compound & symmetry & system & functional & remark & result & measured \\
\hline
GeSi₈C & R3m & at 16 GPa & GGA-PBEsol & - & mean atomic volume 16.0 Å3/atom & - \\
delta′-NbN & - & -1.5% uniaxial strain along [1-100] & TPSS & - & density of electronic states g(E) within roughly 0.2 eV on either side of the Fermi level 0.195 states/eV per atom; average v_F 4.370 10⁵ m/s & - \\
Cu2Ag2SnSb & P4mm & - & r2SCAN meta-GGA & - & mean atomic volume 18.2 Å3/atom & - \\
BaCo₂B₂ & I4/mmm & - & r2SCAN meta-GGA & - & density of electronic states g(E) within roughly 0.2 eV on either side of the Fermi level 0.341 states/eV per atom; free-carrier plasma energy averaged over all directions 3.078 eV; in-plane Drude plasma frequency 3.324 eV; intraband plasma frequency ω_p (E ∥ c) 2.513 eV; ρ_0λ averaged over transport directions 22.10 10⁻¹⁶ Ω m²; in-plane ρλ product 18.58 10⁻¹⁶ Ω m² & - \\
GaAl₂N₃ & Immm & at 6 GPa & r2SCAN meta-GGA & - & largest Al–ligand distance in the first coordination shell 2.039 Å; ΔV/V -2.127 % & - \\
Y₃Hg₂In & P4/mmm & - & GGA-PBEsol & - & mean atomic volume 25.0 Å3/atom & - \\
TiOsTe & F4̄3m & - & PET-OMAD-S (machine-learned potential) & - & isotropic aggregate V_P 4.657 km/s; polycrystalline shear wave velocity 1.775 km/s; Debye temperature from elastic wave velocities 224.1 K & - \\
In₄PAsSb₂ & P4̄2m & - & r2SCAN meta-GGA & - & lattice parameter a 6.277 Å; lattice constant c 6.293 Å; mass density 5.416 g cm⁻³; mean NN distance 2.668 Å & - \\
In2Al2P3Sb & Pmm2 & - & PET-OMat-S+D3(BJ) (machine-learned potential) & - & formation energy per atom -0.25 eV per atom & - \\
BaAs₂ & P2₁/m & on the lattice of CaAs2 & HSE06 hybrid DFT & doubtful: a control may not isolate what it is meant to, or may not be quite as described & density of electronic states g(E) within roughly 0.2 eV on either side of the Fermi level 0.083 states/eV per atom & - \\
PbO₂ & I4/m & - & DFT-LDA & doubtful: it includes the strain energy of another functional's geometry & formation energy per atom -1.11 eV per atom & PbO2 (tetragonal, P42/mnm): formation enthalpy = -277.4 kJ/mol (298 K) \\
Pt₃SSe₃Te₂ & P3m1 & - & rVV10 & - & mean atomic volume 23.0 Å3/atom & - \\
Sn₆STe₅ & P3̄m1 & -4.5% biaxial strain in the (10-10) plane & r²SCAN+SOC & - & mean atomic volume 29.4 Å3/atom & - \\
TaSi5C6 & P3m1 & - & r2SCAN meta-GGA & - & lowest Γ-point phonon frequency excluding acoustic modes (imaginary reported as negative) 41.19 1/cm & - \\
LuSc2InGaN5 & Imm2 & - & r2SCAN meta-GGA & doubtful & hole conductivity effective mass (directional harmonic mean) 0.487 m₀ & - \\
PtAl₅ & P3̄m1 & - & DFT-LDA & - & mean atomic volume 15.4 Å3/atom & - \\
LuGaAl₂O₆ & R3m & - & MACE-MPA-0 (machine-learned potential) & - & G_VRH 84.47 GPa; polycrystalline Young's modulus (Hill) 221.3 GPa; C11 299.3 GPa; C12 183.5 GPa; C13 120.0 GPa; C33 306.2 GPa & - \\
WRuNi₂ & P4/mmm & - & PET-OMat-S (machine-learned potential) & - & formation energy per atom -0.04 eV per atom & - \\
ordered SnS₀.₅Se₀.₅ & I4₁/amd & - & r2SCAN meta-GGA & - & mean atomic volume 25.9 Å3/atom & - \\
tetragonal SrTiO₃ & - & - & DD-PBE0 & - & calculated band gap 3.43 eV & band gap = 3.26 eV (perovskite, single crystal, 3 K, optical absorption) \\
BaMgAu₂Zn & I4̄m2 & - & r²SCAN+SOC & - & density of electronic states g(E) within roughly 0.2 eV on either side of the Fermi level 0.407 states/eV per atom & - \\
Y₂AsSe & Pmmn & - & PET-OMAD-S (machine-learned potential) & - & bulk modulus B 81 GPa & - \\
CsBe₄P₃ & P4/mmm & - & PET-OMat-S (machine-learned potential) & - & G_VRH 38.14 GPa; polycrystalline Young's modulus (Hill) 91.75 GPa; C11 141.6 GPa; C12 9.43 GPa; C13 23.30 GPa; C33 78.94 GPa & - \\
Mg₂GaSi & Amm2 & - & DFT-LDA & - & formation energy per atom -0.14 eV per atom & - \\
AgCuCdGeSe₂S₂ & C2 & - & GGA-PBEsol & doubtful: the gap is so narrow that the bands may be crossed or inverted & calculated band gap 0.04 eV & - \\
TiSiC₂ & R3m & - & r²SCANh & - & calculated direct band gap 2.224 eV & - \\
TiAg₂ & P6/mmm & - & DFT-LDA & - & formation energy per atom 0.00 eV per atom & - \\
Eu₂O₂Se & P3̄m1 & -3% uniaxial strain along [11-20], other dimensions held & r2SCAN meta-GGA & - & density of electronic states g(E) within roughly 0.2 eV on either side of the Fermi level 0.814 states/eV per atom; spin polarization near the Fermi level 93.55 %; max. atomic spin moment m_s 6.127 Bohr magnetons; E(ε) − E(0) 8.503 meV atom⁻¹; stress along the uniaxial loading direction (positive for tension) -5.076 GPa & - \\
YScCdAg & P4mm & - & r2SCAN meta-GGA & - & mean atomic volume 22.9 Å3/atom & - \\
Sr2CuO3 & Immm & -2% biaxial strain in the (010) plane & HSE06 hybrid DFT & - & mean atomic volume 14.1 Å3/atom & unstrained Sr2CuO3 (Immm): volume = 14.54 Å³/atom (diffraction) \\
LaNbO₄ & P2/c & - & r²SCAN+D3(BJ)-ATM & without LO-TO splitting & highest Γ-point phonon frequency 791 1/cm & LaNbO4 (C2/c): highest zone-centre phonon = 803 cm⁻¹ (at room temperature, by Raman spectroscopy, on a polycrystal) \\
ordered Zn₀.₈Hg₀.₂O & I4/m & - & mBEEF & - & formation energy per atom -1.12 eV per atom & - \\